We ran PBE on PTa (space group I4₁md, No. 109) and found that its Hill shear modulus is 119.0 GPa, its Hill Young's modulus EH is 299.3 GPa, its elastic stiffness coefficient c11 is 354.0 GPa, its elastic stiffness coefficient c12 is 165.5 GPa, its elastic stiffness coefficient c13 is 133.4 GPa and its elastic stiffness coefficient c33 is 291.8 GPa.

When HfTiO2S2 (space group Cmmm) is calculated with MACE-MPA-0 (machine-learned potential), the Hill shear modulus is 50.15 GPa and the Hill Young's modulus EH is 130.2 GPa.

When h-NSc (initial structure: wurtzite) is calculated with PBE, the Hill shear modulus is 69.80 GPa, the Hill Young's modulus EH is 182.9 GPa, the elastic stiffness coefficient c11 is 215.9 GPa, the elastic stiffness coefficient c12 is 159.7 GPa and the elastic stiffness coefficient c13 is 89.14 GPa.

We ran MACE-MPA-0 (machine-learned potential) on Ca₂Ge₂MgPb (space group I4̄, No. 82) and found that its Hill shear modulus is 12.30 GPa, its Hill Young's modulus EH is 33.26 GPa, its maximum zone-centre phonon frequency ω_max of the modelled cell is 206.4 cm-1 and its energy relative to the P4̄m2 ordering with 100% unlike pairs is 88.99 meV atom⁻¹.

We ran GFN1-xTB (tight binding) on Ag and found that its Hill shear modulus is 23.73 GPa, its Hill Young's modulus EH is 66.55 GPa, its elastic stiffness coefficient c11 is 133.2 GPa, its elastic stiffness coefficient c12 is 103.6 GPa and its elastic stiffness coefficient c44 is 32.61 GPa. As measured, it has a shear modulus of 30.3 GPa (293 K, isotropic aggregate), a Young's modulus of 75.8 GPa (298 K), a C11 of 122 GPa (fcc), a C12 of 89.7 GPa (single crystal, 293 K, isothermal) and a C44 of 46.12 GPa (single crystal, 293 K, adiabatic).

We ran PET-OMAD-S (machine-learned potential) on BiGeInTe₄ (space group P2, No. 3) and found that its Hill shear modulus is 13.09 GPa and its Hill Young's modulus EH is 33.68 GPa.

When CN₄Ti₄V (space group R3m, No. 160) is calculated with SevenNet-l3i5 (machine-learned potential), the Hill shear modulus is 121.4 GPa, the Hill Young's modulus EH is 318.0 GPa, the elastic stiffness coefficient c11 is 424.8 GPa, the elastic stiffness coefficient c12 is 189.7 GPa, the elastic stiffness coefficient c13 is 208.8 GPa and the elastic stiffness coefficient c33 is 450.2 GPa.

We ran PBE on BeLiP (space group P4/nmm, No. 129) and found that its Hill shear modulus is 43.43 GPa, its Hill Young's modulus EH is 106.0 GPa, its elastic stiffness coefficient c11 is 174.5 GPa, its elastic stiffness coefficient c12 is 7.77 GPa and its elastic stiffness coefficient c13 is 23.80 GPa.

When wurtzite InN (space group P63mc) is calculated with PBE+D3(BJ), the Hill shear modulus is 52.16 GPa, the Hill Young's modulus EH is 137.8 GPa, the elastic stiffness coefficient c11 is 204.8 GPa, the elastic stiffness coefficient c12 is 100.5 GPa, the elastic stiffness coefficient c13 is 82.17 GPa and the elastic stiffness coefficient c33 is 212.8 GPa. In the lab, it shows a C12 of 104 GPa (298 K). In the lab, InN (P63mc) shows a C11 of 225 GPa (film, grazing-incidence inelastic x-ray scattering), a C13 of 108 GPa (film, grazing-incidence inelastic x-ray scattering) and a C33 of 265 GPa (film, grazing-incidence inelastic x-ray scattering).

When half-Heusler BiNiSc is calculated with CHGNet 0.3.0 (machine-learned potential), the Hill shear modulus is 13.42 GPa, the Hill Young's modulus EH is 38.36 GPa, the elastic stiffness coefficient c11 is 114.5 GPa, the elastic stiffness coefficient c12 is 77.86 GPa, the elastic stiffness coefficient c44 is 10.88 GPa and the Poisson's ratio νH in the Hill approximation is 0.429.

When BInP₂ (space group P4̄m2, No. 115) is calculated with PBE, the Hill shear modulus is 54.85 GPa, the Hill Young's modulus EH is 137.4 GPa, the elastic stiffness coefficient c11 is 169.1 GPa, the elastic stiffness coefficient c12 is 32.48 GPa and the elastic stiffness coefficient c13 is 61.57 GPa.

When D023 Al₃Zr (space group I4/mmm, No. 139) is calculated with PET-OMat-S (machine-learned potential), the Hill shear modulus is 76.05 GPa, the Hill Young's modulus EH is 182.2 GPa, the elastic stiffness coefficient c11 is 191.6 GPa, the elastic stiffness coefficient c12 is 55.22 GPa, the elastic stiffness coefficient c13 is 56.00 GPa and the elastic stiffness coefficient c33 is 186.8 GPa. Experimentally, it has a Young's modulus of 196 GPa (tetragonal), a C11 of 208.8 GPa (295 K), a C12 of 70.5 GPa (295 K), a C13 of 49.1 GPa (295 K) and a C33 of 208.3 GPa (295 K).

When Na3Li2Cl5 (space group C2/m) is calculated with PET-OMat-S (machine-learned potential), the Hill shear modulus is 15.13 GPa, the Hill Young's modulus EH is 37.90 GPa, the Poisson's ratio νH in the Hill approximation is 0.253, the speed of sound (longitudinal, polycrystalline) is 4.681 km s⁻¹, the aggregate shear-wave velocity VS is 2.693 km s⁻¹ and the ΘD (elastic) is 324.3 K.

We ran r2SCAN on cubic CdSe (space group F4̄3m, No. 216) and found that its Hill shear modulus is 15.35 GPa, its Hill Young's modulus EH is 41.95 GPa, its elastic stiffness coefficient c11 is 63.72 GPa, its elastic stiffness coefficient c12 is 46.63 GPa and its elastic stiffness coefficient c44 is 22.71 GPa. Measurements on CdSe (F-43m) find a Young's modulus of 53 GPa (film, on GaSb (211)B substrate, nanoindentation). Measurements on CdSe (P63mc) find a shear modulus of 15.3 GPa.

We ran PET-OMat-S (machine-learned potential) on O₄TaTi (space group P4̄2₁m, No. 113) and found that its Hill shear modulus is 90.24 GPa, its Hill Young's modulus EH is 236.2 GPa, its elastic stiffness coefficient c11 is 264.6 GPa, its elastic stiffness coefficient c12 is 199.0 GPa, its elastic stiffness coefficient c13 is 141.8 GPa and its elastic stiffness coefficient c33 is 356.6 GPa.

We ran GFN1-xTB (tight binding) on Ti (space group Fm-3m) and found that its Hill shear modulus is 60.70 GPa, its Hill Young's modulus EH is 160.7 GPa, its total-energy difference E − E_P6/mmm is -165.6 meV atom⁻¹, its Poisson's ratio νH in the Hill approximation is 0.324, its speed of sound (longitudinal, polycrystalline) is 7.333 km s⁻¹ and its aggregate shear-wave velocity VS is 3.745 km s⁻¹. In experiments on Ti (P63/mmc), the shear modulus is 42 GPa (293 K), the longitudinal speed of sound is 6070 m/s (298 K) and the transverse speed of sound is 3.1 km/s (iodide titanium crystal bar). In experiments on Ti (hcp, P63/mmc), the Young's modulus is 120 GPa and the Poisson's ratio is 0.33.

We ran SevenNet-0 (machine-learned potential) on Ag3Au3Sn2 (space group Pm) and found that its Hill shear modulus is 6.10 GPa, its Hill Young's modulus EH is 17.80 GPa, its Poisson's ratio νH in the Hill approximation is 0.459, its speed of sound (longitudinal, polycrystalline) is 2.570 km s⁻¹, its aggregate shear-wave velocity VS is 0.710 km s⁻¹ and its ΘD (elastic) is 89.19 K.

When hcp Cd is calculated with SevenNet-0 (machine-learned potential), the Hill shear modulus is 3.60 GPa, the Hill Young's modulus EH is 10.48 GPa, the elastic stiffness coefficient c11 is 62.57 GPa, the elastic stiffness coefficient c12 is 48.02 GPa, the elastic stiffness coefficient c13 is 28.42 GPa and the elastic stiffness coefficient c33 is 41.78 GPa. Experimentally, Cd (P63/mmc) has a shear modulus of 25.1 GPa, a Young's modulus of 64 GPa (hcp), a C11 of 121 GPa (hcp, single crystal), a C12 of 40 GPa (single crystal), a C13 of 40.53 GPa (hcp, single crystal, 300 K, adiabatic) and a C33 of 51.3 GPa (hexagonal, single crystal, 293 K, isothermal).

We ran PET-OMat-S (machine-learned potential) on C₂MgY₂ (space group P6̄m2, No. 187) and found that its Hill shear modulus is 23.23 GPa, its Hill Young's modulus EH is 63.96 GPa, its elastic stiffness coefficient c11 is 125.7 GPa, its elastic stiffness coefficient c12 is 81.20 GPa, its elastic stiffness coefficient c13 is 31.44 GPa and its elastic stiffness coefficient c33 is 245.0 GPa.

We ran MACE-MPA-0 (machine-learned potential) on O₄SiTi (space group P3̄m1, No. 164) and found that its Hill shear modulus is 27.17 GPa, its Hill Young's modulus EH is 75.31 GPa, its elastic stiffness coefficient c11 is 141.2 GPa, its elastic stiffness coefficient c12 is 82.80 GPa, its elastic stiffness coefficient c13 is 86.22 GPa and its elastic stiffness coefficient c33 is 218.9 GPa.

We ran PBE on AsIn₂Sb (space group P4̄m2, No. 115) (remark: doubtful) and found that its Hill shear modulus is 18.68 GPa, its Hill Young's modulus EH is 48.81 GPa, its elastic stiffness coefficient c11 is 66.06 GPa, its elastic stiffness coefficient c12 is 28.51 GPa, its elastic stiffness coefficient c13 is 32.10 GPa and its elastic stiffness coefficient c33 is 60.85 GPa.

When Cd2Hg5S7 (space group R3m) is calculated with PET-MAD-S 1.6 (machine-learned potential), the Hill shear modulus is 11.97 GPa, the Hill Young's modulus EH is 33.49 GPa, the elastic stiffness coefficient c11 is 77.54 GPa, the elastic stiffness coefficient c12 is 48.13 GPa, the elastic stiffness coefficient c13 is 41.97 GPa and the elastic stiffness coefficient c33 is 81.23 GPa.

When In₄PSb₃ (space group P4̄3m, No. 215) is calculated with PET-OMat-S (machine-learned potential), the Hill shear modulus is 20.50 GPa, the Hill Young's modulus EH is 52.82 GPa, the elastic stiffness coefficient c11 is 59.49 GPa, the elastic stiffness coefficient c12 is 32.68 GPa and the elastic stiffness coefficient c44 is 27.25 GPa.

We ran GFN1-xTB (tight binding) on GaP and found that its Hill shear modulus is 39.62 GPa, its Hill Young's modulus EH is 99.69 GPa, its elastic stiffness coefficient c11 is 105.7 GPa, its elastic stiffness coefficient c12 is 50.20 GPa, its elastic stiffness coefficient c44 is 50.31 GPa and its Poisson's ratio νH in the Hill approximation is 0.258. As measured, GaP (F-43m) has a shear modulus of 55.3 GPa (isotropic average of measured elastic constants), a Young's modulus of 142 GPa, a C11 of 141.2 GPa (zincblende, single crystal, 300 K, n-type, 1-8e16 cm-3), a C12 of 62.53 GPa (zincblende, single crystal, 300 K, n-type, 1-8e16 cm-3), a C44 of 70.47 GPa (single crystal, 300 K) and a Poisson's ratio of 0.31 (single crystal).